With PET-OMAD-S (machine-learned potential), we obtain for VMo2NbO8 in P2/m a volume of 10.7 Å³ per atom.
With MACE-MPA-0 (machine-learned potential), we obtain for Co3Si in Pm-3m a volume of 10.5 Å³ per atom.
Calculations on Zr3InN in Pm-3m (-3% uniaxial strain along [001]) with AM05 yield a volume of 17.9 Å³ per atom.
With HSE06+D3(BJ), we obtain for C8H9NSe in P-1, No. 2 (1 GPa) a volume of 9.6 Å³ per atom.
Calculations on LaMoN3 in P2_1/m, No. 11 (-2% (001) biaxial strain) with CHGNet 0.3.0 (machine-learned potential) yield a volume of 17.0 Å³ per atom.
With DFT (PBEsol), we obtain for Ti6Ga2P in P-62m, No. 189 a volume of 15.5 Å³ per atom.
Calculations on C in C2/m, No. 12 ([100] axis strained uniaxially by -1%) with MACE-MPA-0 (machine-learned potential) yield a volume of 6.1 Å³ per atom. In experiments on unstrained C (Fd-3m), the volume is 5.67 Å³/atom (diffraction).
With PET-OMat-S (machine-learned potential), we obtain for Al3In3Sb4As2 in P3m1, No. 156 a volume of 31.0 Å³ per atom.
With PET-OMat-S (machine-learned potential), we obtain for CuAlTe2 in I-42d (-0.75% uniaxial strain along [001]) a volume of 27.9 Å³ per atom.
With DFT (PBEsol), we obtain for ZnPbTi4N2 in P-6m2, No. 187 (-0.8% (0001) biaxial strain) a volume of 13.6 Å³ per atom.
With r²SCAN+SOC, we obtain for Ti4ZrSiN2 in P-6m2, No. 187 a volume of 13.6 Å³ per atom.
With DFT (PBEsol), we obtain for Co2WGe2 in I4/mmm, No. 139 a volume of 13.2 Å³ per atom.
With HSE06 hybrid DFT, we obtain for KAuPSe3 in C2/m, No. 12 ([100] axis strained uniaxially by +2.4%) a volume of 29.1 Å³ per atom.
With DFT-LDA, we obtain for U2PtC2 in I4/mmm a volume of 14.7 Å³ per atom.
With DFT-LDA, we obtain for Cs3TaS4 in I-42m, No. 121 a volume of 41.4 Å³ per atom. Experimentally, Cs3TaS4 (Pnma) has a volume of 35.46 Å³/atom (153 K, diffraction).
With PET-OMAD-S (machine-learned potential), we obtain for Ru4CuAl5 in P4/mmm, No. 123 a volume of 13.1 Å³ per atom.
Calculations on PdCu in Pmmn, No. 59 with MACE-MPA-0 (machine-learned potential) yield a volume of 13.8 Å³ per atom. Measurements on PdCu (Pm-3m) find a volume of 13.34 Å³/atom (diffraction).
Calculations on Sr3LaRuZnO8 in Amm2 (-1.6% biaxial strain in the (100) plane) with r2SCAN meta-GGA yield a volume of 13.7 Å³ per atom.
With r²SCAN+rVV10, we obtain for MgLa3Ru in Pm-3m, No. 221 a volume of 33.5 Å³ per atom.
Calculations on C6H4ClNO2 in P1, No. 1 (2 GPa) with HSE06+D3(BJ) yield a volume of 9.9 Å³ per atom. Measurements on C6H4ClNO2 (P1) at ambient pressure find a volume of 11.08 Å³/atom (90 K, diffraction).
With r2SCAN meta-GGA, we obtain for Li2GeTe3 in Imm2, No. 44 a volume of 30.3 Å³ per atom.
With HSE06 hybrid DFT, we obtain for SrCaIr2O6 in C2/m, No. 12 a volume of 11.7 Å³ per atom.
Calculations on Cd7BeS6Se2 in P3m1, No. 156 with DFT (PBEsol) yield a volume of 24.1 Å³ per atom.
Calculations on Sc6Zn6SnPb2 in C2/m, No. 12 (6 GPa) with r2SCAN meta-GGA yield a volume of 18.4 Å³ per atom.